Computed values

With r2SCAN+D3(BJ), we obtain for tetragonal Ga2 In1 Sb3 (space group I-4m2, #119) an atomic volume of 30.4 Å3/atom.
Calculations on rhombohedral Al1 O6 Y3 (space group R3, #146) with DFT (PBE) yield an atomic volume of 12.9 Å3/atom.
With DFT (PBEsol), we obtain for Mn2ZrTiO6 (space group R3) an atomic volume of 11.2 Å3/atom.
With CHGNet 0.3.0 (machine-learned potential), we obtain for orthorhombic Ba1 K2 Si4 (space group Ima2, #46) (+2.4% axial strain in the [010] direction) an atomic volume of 30.5 Å3/atom.
Calculations on Hf4Ti2CN5 (space group P-3m1) with PET-OMAD-S (machine-learned potential) yield an atomic volume of 10.8 Å3/atom.
Calculations on tetragonal Ni1 Pd3 Pt1 Si5 (space group P4mm, #99) with DFT (PBE) yield an atomic volume of 13.8 Å3/atom.
With PET-MAD-S 1.6 (machine-learned potential), we obtain for rutile germanium dioxide (space group P42/mnm, #136) ((001) in-plane biaxial strain of -0.5%) an atomic volume of 9.2 Å3/atom. When unstrained GeO2 (P42/mnm) is measured, the volume is 9.20 Å³/atom (diffraction).
With PET-OMat-S (machine-learned potential), we obtain for tetragonal Bi1 Nb1 O6 Pb2 (space group P4/mmm, #123) an atomic volume of 15.8 Å3/atom.
Calculations on monoclinic Al3 N4 Sc1 (space group Cm, #8) ((100) in-plane biaxial strain of -1%) with PET-OMat-S (machine-learned potential) yield an atomic volume of 11.4 Å3/atom.
Calculations on tetragonal Al2 La1 Lu1 O6 (space group I-42m, #121) with AM05 yield an atomic volume of 10.3 Å3/atom.
With DFT (r2SCAN), we obtain for orthorhombic Pt1 Sn4 (space group Ccce, #68) ((001) in-plane biaxial strain of +1.5%) an atomic volume of 24.4 Å3/atom. As measured, unstrained Pt1 Sn4 (Ccce) has a volume of 23.39 Å³/atom (diffraction).
With DFT-LDA, we obtain for Sc2InN3 (space group Immm) (-3.6% uniaxial strain along [100]) an atomic volume of 11.2 Å3/atom.